Calculations on a neutral missing Be atom (10-fold site) in Be<sub>12</sub>Ti in C2/m (26-atom cell, Ti-rich) with PET-OMAD-S (machine-learned potential) yield a ΔE<sub>f</sub> of 1.45 eV.
Calculations on Ba<sub>2</sub>HfZrSO<sub>5</sub> in Imma with HSE06@PBE yield a computed electronic band gap of 3.92 eV.
Calculations on In<sub>2</sub>SbBi in P4mm with DFT-PBE yield a density of states N(E) averaged over approximately E<sub>F</sub> ± 0.4 eV of 0.319 states/eV per atom.
With DFT-PBEsol, we obtain for Ga2AlN3 in Pm an avg. distance from N to its 4 NNs of 1.931 angstrom.
With DFT-PBE, we obtain for the MoPt2-type VPt<sub>2</sub>(010) surface (5.7 Å film) a density of states N(E) averaged over approximately E<sub>F</sub> ± 0.2 eV of 1.491 states/eV per atom.
With DFT-r2SCAN, we obtain for substitutional Bi on the Ge site (next to 3 Ge and 1 Si) in Ge<sub>3</sub>Si<sub>2</sub>C in P3m1 (1 in 12) a substitution energy E<sub>sub</sub> of 2.00 eV.
Calculations on ZrPtSi2 in Pmn21 with MACE-MPA-0 (machine-learned potential) yield a mean atomic volume of 15.7 A^3/atom.
With HSE06@PBE, we obtain for cadmium(II) chloride in R-3m a computed minimum direct band gap of 4.920 eV. When it is measured, the band gap is 6.4 eV (single crystal, near-normal-incidence reflectance).
Calculations on the B1 calcium sulphide(001) surface (8.5 Å film) with DFT-HSE06 yield an electron affinity of 1.85 eV.
Calculations on ordered Hf<sub>0.5</sub>Zr<sub>0.25</sub>Ti<sub>0.25</sub>O<sub>2</sub> in I-42m with PBE0 yield a computed widest band gap in the vicinity of the Fermi level of 5.770 eV and a computed HOMO-LUMO energy gap ΔE<sub>HL</sub> of 5.770 eV.
With LAK, we obtain for C15 TaV2 in Fd-3m a density of states N(E) averaged over approximately E<sub>F</sub> ± 0.4 eV of 1.014 states/eV per atom.
Calculations on the TiPdSi(110) surface in F-43m (4.1 Å film) with WC (remark: doubtful: it includes the strain energy of another functional's geometry) yield a surface energy γ of 2.09 J/m^2.
With DFT-PBEsol, we obtain for substitutional P on the Si site in Ge<sub>2</sub>Si in F222 (under -1% of biaxial strain in the (110) plane ({100} on the underlying cubic axes), 1 in 10) a unit cell dimension a of 5.551 angstrom, a lattice parameter b of 5.652 angstrom, a cell parameter along the c axis of 16.58 angstrom, an average distance from the dopant site to its 4 nearest neighbors of 2.409 angstrom and a relative change in mean atomic volume of 0.164 %.
Calculations on Co<sub>3</sub>PdSi<sub>4</sub> in R3 with DFT-r2SCAN yield a mean atomic volume of 11.4 A^3/atom.
Calculations on the rhombohedral caesium germanium chloride(11-20) surface (11.6 Å film) with DFT-r2SCAN yield a nearest-neighbor distance averaged over all atoms of 2.597 angstrom, a slab thickness between the outermost nuclei of 10.65 angstrom and a shortest interatomic contact of 2.325 angstrom.
Calculations on K3RbNi2O4 in Amm2 with DFT-r2SCAN yield a largest single-site spin moment (m<sub>max</sub>) of 1.282 μB.